Simulation summary

| formula | space group | system | expt. | method | elastic Debye temperature [K] |
|---|---|---|---|---|---|
| AlB2-type B2V | #191 | at 10 gigapascals | B2V (P6/mmm) at ambient pressure: Debye temperature = 850 K (calorimetric, low-temperature specific heat) | PBEsol | 1207 |
| marcasite FeS2 | Pnnm | - | FeS2 (phase not stated): Debye temperature = 637 K (calorimetric, low-temperature limit) | PBEsol | 730.5 |
| D022 TiAl3 | I4/mmm | - | Debye temperature = 681 K (single crystal, 295 K, from elastic constants, ultrasonic velocities) | PBEsol | 680.1 |
| hcp Hf | - | at 3 gigapascals | Hf (P63/mmc) at ambient pressure: Debye temperature = 252 K (99.96% purity) | PBEsol | 242.7 |